Q: What does DFT-PBEsol give for ZnCd2S2Se in Imm2, no. 44?
A: The volume per atom is 23.9 Å³/atom.

Task: estimate the DFT-PBE result for Al2CS in P3m1, no. 156.
Answer: volume per atom 15.8 Å³/atom

Task: estimate the DFT-PBE result for PbCrEr in P-62m, no. 189.
Answer: volume per atom 23.3 Å³/atom

Task: estimate the PBE+U result for CoAg3F6 in R-3, no. 148.
Answer: volume per atom 15.8 Å³/atom

Q: What does PET-OMat-S (machine-learned potential) give for Al2InScN4 in Pm, no. 6 (uniaxially strained by +1.2% along [010])?
A: The volume per atom is 12.8 Å³/atom.

Task: estimate the PBE+D3(BJ) result for W2SSe3 in P-3m1, no. 164 (P = 1 GPa).
Answer: volume per atom 18.8 Å³/atom

Task: estimate the DFT (LDA) result for GaIn5N6 in P31m, no. 157 (uniaxially strained by +3% along [1-100]).
Answer: volume per atom 14.5 Å³/atom

Task: estimate the DFT-PBE result for CaF2-type Ga2Pt.
Answer: volume per atom 18.1 Å³/atom
In the lab, Ga2Pt (Fm-3m) shows a volume of 17.21 Å³/atom (diffraction).

Task: estimate the r2SCAN+SOC result for PtLi3 in Fm-3m, no. 225.
Answer: volume per atom 13.7 Å³/atom

Q: What does DFT-PBEsol give for GaAlN2 in P3m1 (P3m1 order with 17% unlike pairs)?
A: The volume per atom is 10.9 Å³/atom.

Task: estimate the MACE-MPA-0 (machine-learned potential) result for Ti2BaSrO6 in Fm-3m, no. 225.
Answer: volume per atom 12.7 Å³/atom

Q: What does r2SCAN+D3(BJ) give for GaAuNI in R3m, no. 160?
A: The volume per atom is 21.1 Å³/atom.

Q: What does SevenNet-l3i5 (machine-learned potential) give for MnCdTe2 in R3m, no. 160 (remark: not the ground state)?
A: The volume per atom is 34.1 Å³/atom.

Q: What does DFT (LDA) give for SnGeC14 in P-4m2?
A: The volume per atom is 7.3 Å³/atom.

Q: What does PBEsol+D3(BJ) give for chalcopyrite copper gallium diselenide in I-42d, no. 122 (uniaxially strained by -1% along [001])?
A: The volume per atom is 21.4 Å³/atom.
Measurements on unstrained CuGaSe2 (I-42d) find a volume of 21.76 Å³/atom (293 K, diffraction).

Task: estimate the DFT-PBEsol result for magnesium germanium nitride in R3m, no. 160 ((0001)-plane biaxial strain: +0.75%).
Answer: volume per atom 12.1 Å³/atom

Task: estimate the DFT (LDA) result for AlBNP in P-6m2, no. 187.
Answer: volume per atom 14.4 Å³/atom

Task: estimate the GFN1-xTB (tight binding) result for GaIn2N3 in P3m1, no. 156.
Answer: volume per atom 15.7 Å³/atom

Task: estimate the DFT-PBEsol result for TaNbN in Cm (-1.6% biaxial strain in the (001) plane).
Answer: volume per atom 12.9 Å³/atom

Task: estimate the rSCAN result for actinium nitride in P63mc, no. 186.
Answer: volume per atom 24.9 Å³/atom

Task: estimate the DFT (r2SCAN) result for In3BN4 in P3m1, no. 156.
Answer: volume per atom 13.3 Å³/atom

Task: estimate the DFT (LDA) result for SnRu2PbO6 in P4/mmm, no. 123.
Answer: volume per atom 11.7 Å³/atom

Q: What does DFT (LDA) give for InGaAs2 in P3m1?
A: The volume per atom is 24.7 Å³/atom.

Q: What does PET-OMat-S (machine-learned potential) give for Ni3PdCo3 in R3, no. 146?
A: The volume per atom is 11.5 Å³/atom.